SnSi4C3Ge2 (P3m1), substitutional N on the C site (next to 1 Si), 1 in 9 by r2SCAN -> density of states N(E) averaged over approximately E_F ± 0.4 eV 0.193 states/eV per atom
In4NAs3 (Amm2), S substituting for As (site 1 of 2), 1 in 12 by PBEsol -> density of states N(E) averaged over approximately E_F ± 0.4 eV 0.145 states/eV per atom
BaIr4Ge6 (I-42m) by HSE06 -> density of states N(E) averaged over approximately E_F ± 0.4 eV 0.166 states/eV per atom
ZrTi5C6 (C2/m), B substituting for C (site 1 of 2), 1 in 18 by OFR2 -> density of states N(E) averaged over approximately E_F ± 0.4 eV 0.177 states/eV per atom
Pt3Se4Te2 (R3), As substituting for Te (site 2 of 2), 1 in 8 by rev-vdW-DF2 -> density of states N(E) averaged over approximately E_F ± 0.4 eV 0.339 states/eV per atom
Ti5Nb3CN7 (Cm), substitutional Ta on the Nb site (site 2 of 2), 1 in 6 by r2SCAN+SOC -> density of states N(E) averaged over approximately E_F ± 0.4 eV 0.397 states/eV per atom
Pt3Ag5 (P4/mmm), neutral Pt vacancy (next to 4 Ag and 8 Pt), 32-atom cell by r2SCAN -> density of states N(E) averaged over approximately E_F ± 0.4 eV 0.645 states/eV per atom
In4AlN2As3 (P1), neutral O interstitial defect, 30-atom cell by SG4 -> density of states N(E) averaged over approximately E_F ± 0.4 eV 0.113 states/eV per atom
TiNbCo8Cu2 (Cm), substitutional Zn on the Cu site (next to 12 Co, 3 Cu and 1 Nb), 1 in 6 by r2SCAN+rVV10 (remark: doubtful) -> density of states N(E) averaged over approximately E_F ± 0.4 eV 0.958 states/eV per atom, spin polarization around the Fermi energy -43.78 %, net μ_spin per cell 34.93 μ_B, maximum spin magnetic moment on a single atom 1.930 μ_B
Hf2TaSe4Te2 (P3m1) by MS1 -> density of states N(E) averaged over approximately E_F ± 0.4 eV 0.317 states/eV per atom
BaCoO3 (R-3m) by PBEsol -> density of states N(E) averaged over approximately E_F ± 0.4 eV 0.577 states/eV per atom, spin polarization around the Fermi energy -63.11 %, maximum spin magnetic moment on a single atom 0.797 μ_B [experimental value: BaCoO3 (hexagonal, chains of face-sharing CoO6 octahedra, P63/mmc): ordered moment = 0.53 μB (for Co, neutron powder diffraction)]
HfCrPt6 (P4/mmm), substitutional Zr on the Hf site, 1 in 4 by r2SCAN -> density of states N(E) averaged over approximately E_F ± 0.4 eV 0.816 states/eV per atom, spin polarization around the Fermi energy 43.40 %, net μ_spin per cell 12.82 μ_B, maximum spin magnetic moment on a single atom 3.386 μ_B
YAu5 (F-43m), neutral Y vacancy, 24-atom cell by HSE06 -> density of states N(E) averaged over approximately E_F ± 0.4 eV 0.361 states/eV per atom
SrCuSi3 (I4mm), substitutional As on the Si site (5-fold site), 1 in 27 by r2SCAN+D3(BJ)-ATM -> density of states N(E) averaged over approximately E_F ± 0.4 eV 0.214 states/eV per atom
LaIr2SnGe (Cmme) by HSE06 -> density of states N(E) averaged over approximately E_F ± 0.4 eV 0.453 states/eV per atom
Sc3PtGa2Al3 (P-62m), substitutional Zr on the Sc site, 1 in 9 by r2SCAN -> density of states N(E) averaged over approximately E_F ± 0.4 eV 0.283 states/eV per atom
CdO (Fm-3m), substitutional S on the O site, 1 in 16 by r2SCAN (remark: doubtful: the average over energy may be far from the value at the Fermi level itself, and can even change the other way) -> density of states N(E) averaged over approximately E_F ± 0.4 eV 0.144 states/eV per atom
Pt5S3Se6Te (P3m1) by vdW-DF2 -> density of states N(E) averaged over approximately E_F ± 0.4 eV 0.269 states/eV per atom
WMoRhAl5 (P4/mmm), substitutional Zn on the Al site (next to 6 Al, 2 Mo, 2 Rh and 2 W), 1 in 20 by optB86b-vdW -> density of states N(E) averaged over approximately E_F ± 0.4 eV 0.671 states/eV per atom
BaNi4Ga6 (P-6m2), neutral H interstitial defect, 33-atom cell by TM -> density of states N(E) averaged over approximately E_F ± 0.4 eV 0.408 states/eV per atom
ordered In0.5Al0.5S (C2/m) by LDA -> density of states N(E) averaged over approximately E_F ± 0.4 eV 0.082 states/eV per atom
Sn8Si7C (P1), neutral antisite Sn on the Si sublattice (site 7 of 7), 32-atom cell by HSE03 -> density of states N(E) averaged over approximately E_F ± 0.4 eV 0.109 states/eV per atom
LiMgLa2Au4Zn4 (C2/m) by vdW-DF3-opt1 -> density of states N(E) averaged over approximately E_F ± 0.4 eV 0.533 states/eV per atom
Be12Nb (I4/mmm) by LDA -> density of states N(E) averaged over approximately E_F ± 0.4 eV 0.197 states/eV per atom
Sr2MgGa3Al4 (C222), substitutional Ba on the Sr site, 1 in 6 by r2SCAN -> density of states N(E) averaged over approximately E_F ± 0.4 eV 0.242 states/eV per atom
BaSi (Pnma), neutral vacant Si site, 32-atom cell by r2SCAN -> density of states N(E) averaged over approximately E_F ± 0.4 eV 0.395 states/eV per atom
MgFePd6 (P4/mmm), substitutional Ag on the Mg site, 1 in 4 by HSE06 -> density of states N(E) averaged over approximately E_F ± 0.4 eV 0.476 states/eV per atom, spin polarization around the Fermi energy -42.09 %, maximum spin magnetic moment on a single atom 3.833 μ_B
hcp Ag (P63/mmc) by r2SCAN-L -> density of states N(E) averaged over approximately E_F ± 0.4 eV 0.274 states/eV per atom
Ba8Bi5Te (I-4) by HSE06 -> density of states N(E) averaged over approximately E_F ± 0.4 eV 0.612 states/eV per atom
TaW2MoP4 (P3m1), substitutional Sb on the P site (next to 3 Mo and 3 W), 1 in 16 by LDA -> density of states N(E) averaged over approximately E_F ± 0.4 eV 0.433 states/eV per atom
ScNbPd6 (P4/mmm), Ni substituting for Pd (next to 4 Nb and 8 Pd), 1 in 24 by r2SCAN+rVV10 -> density of states N(E) averaged over approximately E_F ± 0.4 eV 0.428 states/eV per atom
Co3Ge4 (C2/m) by LDA -> density of states N(E) averaged over approximately E_F ± 0.4 eV 0.829 states/eV per atom